Simulation summary

Crystal & Space group & experiment & Theory & ΔH_f [eV atom⁻¹] \\
\hline
chalcostibite CuSbS2 & - & formation enthalpy = -127 kJ/mol, or -0.329 eV per atom (at 298 K, by electromotive force measurements) & HSE06, corrected for spin-orbit coupling & -0.31 \\
monoclinic Ba2V2Te2O11 & P21/m & - & revPBE & -2.06 \\